Simulation summary

V5P4Br4 in Cm by MACE-MPA-0 (machine-learned potential) => minimum optical phonon frequency ω_min at the Γ point (imaginary modes negative) 70.82 cm-1
wurtzite lanthanum mononitride by rSCAN => atomic volume 21.8 Å³ per atom [expt.: LaN (Fm-3m): volume = 18.30 Å³/atom (diffraction)]